Simulation summary

[PBE+D3(BJ)] Mg3 O4 Zn1 (R-3m, no. 166), uniaxial [0001] strain of +1%, laterally clamped: strain-induced change in total energy = 0.858 meV per atom, stress along the uniaxial loading direction (positive for tension) = 3.309 GPa
[DFT-PBE] Al1 N6 Sc5 (C2/m, no. 12) (remark: doubtful: the gap is so narrow that the bands may be inverted): me* = 0.22 m_e
[optB86b-vdW] B3 aluminum arsenide: atomic volume = 23 Å³ per atom; vs experiment: volume 22.67 Å³/atom (diffraction)
[PET-OMAD-S (machine-learned potential)] titanium aluminide (P3m1, no. 156): ΔHf = -0.1 eV/atom; vs experiment: TiAl (P4/mmm): formation enthalpy -17.4 kcal/mol (298 K)
[DFT (LDA)] C14 SrMg2, cell parameters taken from BaMg2: mean nearest-neighbor separation = 3.349 Å, mean Sr-site bond distance (CN = 16) = 3.794 Å
[PBE+D3(BJ)] Al1 As3 Ga6 Sb4 (R3m, no. 160): density of states within about 0.4 eV of the Fermi energy = 0.053 states/eV per atom
[DFT (LDA)] Nb2S5 (I4/mmm): ΔHf = -0.6 eV/atom
[DFT-PBE] Mo2 Nb1 Ta1 (Pmmm, no. 47): B0 = 220 GPa
[PBE+D3(BJ)] TaWSSe3 (P3m1), +0.75% biaxial strain in the (0001) plane: density of states within about 0.2 eV of the Fermi energy = 0.433 states/eV per atom, strain-induced change in total energy = 1.460 meV per atom, half-trace of the in-plane stress tensor (compression negative) = 1.699 GPa
[HSE06@PBE] Cd1 Pb1 Te2 (P3m1, no. 156): theoretical energy band gap = 1.2 eV
[DFT-PBEsol] Hg2 La1 (P6/mmm, no. 191), (0001) in-plane biaxial strain of -3%, no out-of-plane cell relaxation: theoretical energy band gap = 0.0 eV
[DFT-PBE] Bi1 O3 V1 (P4mm, no. 99): atomic volume = 13 Å³ per atom
[DFT-PBEsol] Cd2 Se1 Te1 (R3m, no. 160), +1% (0001) biaxial strain: theoretical Eg (direct) = 0.186 eV
[DFT-r2SCAN] Al2TeSe, sheet (remark: doubtful): EA = 3.7 eV
[DFT-PBEsol] CaPd2As2 (I4/mmm): density of states within about 0.2 eV of the Fermi energy = 0.364 states/eV per atom
[DFT-HSE06] Al2 In4 P3 Sb3 (Cm, no. 8), -1.5% (001) biaxial strain: theoretical energy band gap = 0.9 eV
[DFT-PBE] stishovite-type beryllium fluoride: ΔE relative to P3121 = 309.3 meV per atom
[PBE+U] Cr1 K1 Na4 O4 (Pmn2_1, no. 31): atomic volume = 15 Å³ per atom
[DFT-r2SCAN] Lu1 O8 Sc1 Ta2 (Cm, no. 8), -1% uniaxial strain parallel to [100]: largest Lu–ligand distance in the first coordination shell = 2.397 Å, average transverse strain = 0.293 %
[DFT-PBE] Ir1 Pt1 Si2 (P2_1/m, no. 11), -3.6% (001) biaxial strain: largest Si–ligand distance in the first coordination shell = 2.653 Å, lattice strain Δd/d0 of the (001) planes = 3.274 %
[DFT-PBE] S1 Se1 Sn1, nanosheet, +1.5% in-plane uniaxial strain perpendicular to the shortest lattice vector, other dimensions fixed: mean nearest-neighbor separation = 2.655 Å, vertical height h between the lowest and highest atoms = 3.052 Å, minimum first-shell distance around S = 2.624 Å, largest S–ligand distance in the first coordination shell = 2.648 Å
[rSCAN] Al1 In1 O3 (C2/m, no. 12): me* = 0.29 m_e
[DFT-PBE] cubic zirconium mononitride: density of states within about 0.2 eV of the Fermi energy = 0.332 states/eV per atom, Fermi velocity averaged over the Fermi surface = 10.21 10⁵ m/s, GH = 155.5 GPa, modulus of elasticity (Hill average) = 386.8 GPa, elastic modulus C11 = 541.5 GPa, elastic modulus C12 = 106.0 GPa; vs experiment: shear modulus 153 GPa (rock salt, average shear modulus), Young's modulus 510 GPa (fcc), C11 471 GPa (295 K, neutron scattering), C12 88 GPa (rock salt)
[DFT-PBE] Cd1 Ni1 (P-6m2, no. 187): Fermi-level density of states = 0.751 states/eV per atom
[SevenNet-0 (machine-learned potential)] lutetium tantalate (P-4m2, no. 115): atomic volume = 11 Å³ per atom; vs experiment: LuTaO4 (P2/c): volume 11.92 Å³/atom (diffraction)
[DFT-PBE] Ga3 Pt5 (Cmmm, no. 65): a-axis lattice constant = 7.555 Å, cell length b = 8.080 Å, c lattice constant = 4.000 Å, density = 16.11 g/cm³, mean nearest-neighbor separation = 2.633 Å, minimum first-shell distance around Pt = 2.539 Å; vs experiment: a = 7.44, b = 8.031, c = 3.948 Å (diffraction, on the paper's own axes)
[HSE06@PBE] SnSi5C6 (P3m1): theoretical energy band gap = 1.6 eV
[DFT-PBEsol] rock-salt ScP (Fm-3m): Poisson's ratio (Voigt–Reuss–Hill average) = 0.234, polycrystalline P-wave velocity = 7.471 km s⁻¹, polycrystalline transverse sound velocity = 4.403 km s⁻¹, Debye temperature (elastic) = 553.4 K
[CHGNet 0.3.0 (machine-learned potential)] Ir1 Li1 O6 Sr3 (R-3c, no. 167), +1% (0001) biaxial strain: atomic volume = 14 Å³ per atom
[DFT-PBEsol] RbK5Cl6 (C2/m): theoretical Eg (direct) = 5.090 eV
[DFT-PBEsol] zinc indium selenide (C2, no. 5): atomic volume = 27 Å³ per atom; vs experiment: ZnIn2Se4 (I-4): volume 26.60 Å³/atom (diffraction)
[DFT (LDA)] ZrHfMo4N6 (P-3m1), -3% uniaxial strain along [0001]: density of states within about 0.4 eV of the Fermi energy = 0.351 states/eV per atom